compound, symmetry, system, method, volume [Å³/atom], expt.
Pb2MgS2Se, P-3m1, -, rev-vdW-DF2, 25.0, -
wurtzite MgSe, P63mc, -, DFT-PBE, 26.9, -
2H-SiC, P6_3mc, (0001) plane strained biaxially by -1.5%, PET-MAD-S 1.6 (machine-learned potential), 10.1, unstrained SiC (P63mc): volume = 10.34 Å³/atom (diffraction)
ordered GaP0.75As0.25, R3m, -, DFT-PBEsol, 20.7, -
SrPd2Ge2, I4/mmm, -, MACE-MPA-0 (machine-learned potential), 20.4, -
NaLi2As, Fm-3m, -, PET-OMat-S (machine-learned potential), 16.6, -
ZnO, F-43m, (001) plane strained biaxially by -2%, WC, 11.6, "unstrained ZnO (P63mc): volume = 11.90 Å³/atom (298 K, diffraction)"
ScInYN3, P3m1, -, DFT-PBEsol, 12.6, -